{"compound": "C2N2Te3", "space_group": "Pnma", "system": "at 1 GPa", "method": "HSE06", "calculated smallest direct gap [eV]": 2.229}
{"compound": "Cl2CrF4La", "space_group": "I4/mmm", "system": "alternating spin-up and spin-down (001) planes", "method": "PBE0", "magnetic moment [Bohr magnetons per atom]": 0.00}
{"compound": "MoNb2Si4Zr", "space_group": "R-3m", "method": "PET-OMAD-S (machine-learned potential)", "elastic stiffness constant C44 [GPa]": 100.1, "Voigt-Reuss-Hill Poisson ratio ν_VRH": 0.403, "isotropic aggregate VP [km/s]": 5.568, "polycrystalline transverse sound velocity [km/s]": 2.248, "Debye temperature (elastic) [K]": 296.3}
{"compound": "Ti3Mo5", "space_group": "P4/mmm", "system": "-2.4% biaxial strain in the (110) plane", "method": "HSE03", "density of states within about 0.2 eV of the Fermi energy [states/eV per atom]": 0.927, "strain-induced change in total energy [meV per atom]": 12.68, "mean in-plane stress σ∥ (positive = tensile) [GPa]": -5.524}
{"compound": "Cu3Fe5", "space_group": "R-3m", "method": "EAM (force field)", "elastic stiffness constant C44 [GPa]": 30.50, "Voigt-Reuss-Hill Poisson ratio ν_VRH": 0.379, "isotropic aggregate VP [km/s]": 4.554, "polycrystalline transverse sound velocity [km/s]": 2.009, "Debye temperature (elastic) [K]": 295.8}
{"compound": "Zr4C2AsSe", "space_group": "P-6m2", "method": "PET-MAD-S 1.6 (machine-learned potential)", "remark": "without LO-TO splitting", "highest-frequency Γ mode without LO–TO splitting [cm⁻¹]": 506}
{"compound": "Ga2O8SbTa", "space_group": "Cmmm", "system": "at 6 gigapascals", "method": "vdW-DF-C09", "calculated smallest direct gap [eV]": 1.284}
{"compound": "AuPbBi", "space_group": "P3m1", "system": "on the lattice of AuSnBi", "method": "r2SCAN", "density of states within about 0.2 eV of the Fermi energy [states/eV per atom]": 0.439, "average Fermi velocity [10⁵ m/s]": 11.54}
{"compound": "C26H12Br4GaS14", "space_group": "P21/m", "system": "(001) in-plane biaxial strain of +0.8%", "experimental value": "C26H12Br4GaS14 (P21/m): a = 7.073, b = 35.602, c = 7.661 Å (single crystal, 298.1 K, single-crystal X-ray diffraction, on the paper's own axes)", "method": "r2SCAN+D3(BJ)", "unit-cell parameter a [Å]": 7.056, "unit-cell edge length b [Å]": 35.62, "cell parameter along the c axis [Å]": 7.600, "theoretical density [g/cm3]": 2.114, "avg. NN distance rNN [Å]": 1.425, "minimum first-shell distance around Br [Å]": 2.332}
{"compound": "InGa2B2Bi5", "space_group": "R3m", "system": "+3.6% biaxial strain in the (0001) plane", "method": "r2SCAN", "unit-cell parameter a [Å]": 4.434, "cell parameter along the c axis [Å]": 53.13, "theoretical density [g/cm3]": 7.273, "avg. NN distance rNN [Å]": 2.585, "minimum first-shell distance around In [Å]": 2.866, "maximum first-shell In–neighbour separation r_max [Å]": 2.912}
{"compound": "Co2HfNiSi5", "space_group": "P3m1", "method": "MACE-MPA-0 (machine-learned potential)", "compression modulus [GPa]": 169}
{"compound": "O2S", "space_group": "Aea2", "system": "at 0.5 gigapascals", "method": "rev-vdW-DF2", "hole eff. mass (directional harmonic avg.) [m0]": 1.848}